- cubic BiSe (space group Fm3̄m, No. 225): GGA-PBE average volume per atom 29 Å³ per atom; vs experiment: volume 26.87 Å³/atom (diffraction)
- rhombohedral Pb₂SSe (space group R3̄m, No. 166), pressurized to 3 GPa: PET-OMat-S (machine-learned potential) lowest ω_opt(Γ) (< 0 if imaginary) 55.36 cm-1
- trigonal LaYLu₂O₆ (space group P3̄m1, No. 164): MACE-MPA-0 (machine-learned potential) bulk modulus K 139 GPa
- monoclinic MgCd₃Zn₂O₆ (space group Cm, No. 8), (001)-plane biaxial strain: +1.6%: GGA-PBE lattice constant a 18.67 Å, b lattice parameter 3.497 Å, c lattice constant 5.322 Å, theoretical density 5.624 g/cm^3, mean NN distance 2.073 Å, shortest Zn–X distance (X in the first shell) 1.977 Å
- orthorhombic Y₄Al₄Ge₃Si (space group Amm2, No. 38), (001)-plane biaxial strain: +1%: LDA average volume per atom 19 Å³ per atom
- trigonal CdMgS₂ (space group P3m1, No. 156): PBE0@PBE calculated lowest direct bandgap 3.561 eV
- cubic Sn₄Se₃S (space group Pm3̄m, No. 221), at the lattice parameters of Pb₄Se₃S: GGA-PBEsol lowest ω_opt(Γ) (< 0 if imaginary) -92.70 cm-1
- trigonal MgCdZnTe₃ (space group P3m1, No. 156), (0001)-plane biaxial strain: +1%: r²SCAN orientationally averaged effective hole mass (harmonic average) 0.283 m_0, E_strained − E_unstrained 1.527 meV atom⁻¹, direction-averaged in-plane stress σ_ip (positive for tension) 0.743 GPa
- hexagonal NbSSe (space group P6̄m2, No. 187), -3% strain applied along the [0001] axis: GGA-PBEsol calculated band gap 0.0 eV
- SiC (space group P-6m2): GGA-PBE DOS within ~0.2 eV of E_F 0.284 states/eV per atom, mean Fermi speed 10.78 10⁵ m/s
- monoclinic CuCo₂BiO₄ (space group C2/m, No. 12): r²SCAN (remark: doubtful) DOS within ~0.2 eV of E_F 0.261 states/eV per atom
- δ′-Ti₂N: LDA lattice constant a 4.078 Å, c lattice constant 8.706 Å, theoretical density 5.034 g/cm^3, mean NN distance 2.017 Å; vs experiment: a = 4.144, c = 8.787 Å (δ'); Ti2N (P42/mnm): density 4.913 g/cm³ (X-ray density)
- cubic TaW₃ (space group Pm3̄n, No. 223): GGA-PBEsol ΔH_f 0.1 eV per atom
- monoclinic Pb₇Bi₄Se₁₃ (space group C2/m, No. 12), +0.5% strain applied along the [100] axis: GFN1-xTB (tight binding) average volume per atom 26 Å³ per atom; vs experiment: unstrained Pb7Bi4Se13 (C2/m): volume 28.43 Å³/atom (100 K, diffraction)
- InAl2As3 (space group P3m1): GW (G₀W₀@LDA) calculated lowest direct bandgap 1.175 eV
- tetragonal In₃P₂Sb (space group I4̄m2, No. 119): SevenNet-l3i5 (machine-learned potential) c44 27.97 GPa, Poisson's ratio ν_H in the Hill approximation 0.283, theoretical Vickers hardness (H_v, empirical model) 3.589 GPa, longitudinal sound speed in the polycrystalline material 3.993 km/s, transverse sound velocity v_t of the polycrystalline aggregate 2.196 km/s, Debye temperature (elastic) 235.4 K
- cubic LaCu (space group Pm3̄m, No. 221): PET-OMAD-S (machine-learned potential) ΔH_f -0.2 eV per atom
- monoclinic GdGa₃O₆ (space group Cm, No. 8), +3.6% biaxial strain in (001), no Poisson relaxation: MACE-MPA-0+D3(BJ) (machine-learned potential) E_strained − E_unstrained 27.11 meV atom⁻¹, direction-averaged in-plane stress σ_ip (positive for tension) 9.198 GPa
- GeNb3C3Sn (space group Pm): GGA-PBE (remark: doubtful: it includes the strain energy of another functional's geometry) ΔH_f 0.3 eV per atom
- low cristobalite (SiO₂), (001)-plane biaxial strain: +0.75%: GGA-PBEsol calculated lowest direct bandgap 5.526 eV; vs experiment: unstrained SiO2 (P42/mnm): optical gap 8.75 eV (single crystal, 290 K, optical absorption threshold)
- GaAs, -1.5% strain applied along the [111] axis: GGA-PBE lowest ω_opt(Γ) (< 0 if imaginary) 253.5 cm-1
- monoclinic Sc₅Al₂N₇ (space group C2/m, No. 12): SevenNet-l3i5 (machine-learned potential) bulk modulus K 206 GPa
- trigonal ScAlN₂ (space group P3m1, No. 156), pressurized to 16 GPa: GW (G₀W₀@PBEsol) calculated lowest direct bandgap 3.202 eV
- rhombohedral SnSi₄C₅ (space group R3m, No. 160): GGA-PBE orientationally averaged effective hole mass (harmonic average) 0.610 m_0
- InGaSSe, sheet, strained +1.5% along both in-plane axes: GGA-PBEsol (remark: without LO-TO splitting) maximum zone-center phonon frequency (no LO-TO splitting) 298 cm-1
- HfZrS3Se (space group P3m1), +2.4% biaxial strain in the (0001) plane: MACE-MPA-0+D3(BJ) (machine-learned potential) E_strained − E_unstrained 12.10 meV atom⁻¹, direction-averaged in-plane stress σ_ip (positive for tension) 3.402 GPa
- rhombohedral Al₂PAs (space group R3m, No. 160), (0001)-plane biaxial strain: +1%: PET-MAD-S 1.6 (machine-learned potential) average volume per atom 22 Å³ per atom
- orthorhombic CoAgAlSb (space group Pmn2₁, No. 31): GGA-PBE average volume per atom 17 Å³ per atom
- BiCoO2S (space group Pmm2): rev-vdW-DF2 net magnetization 0.0 μB/atom
- Cu2ZnGeTe4 (space group I-42m), +3% uniaxial strain along [001], other dimensions held: r²SCAN E_strained − E_unstrained 5.662 meV atom⁻¹, uniaxial tensile stress (negative in compression) 2.174 GPa
- orthorhombic AgInClBr (space group Amm2, No. 38), -1% strain applied along the [100] axis: rev-vdW-DF2 longest Ag–neighbour distance in the first coordination sphere 2.853 Å
- monoclinic Ni₃Ag₃Sn₂ (space group Pm, No. 6): PET-OMat-S (machine-learned potential) ΔH_f 0.0 eV per atom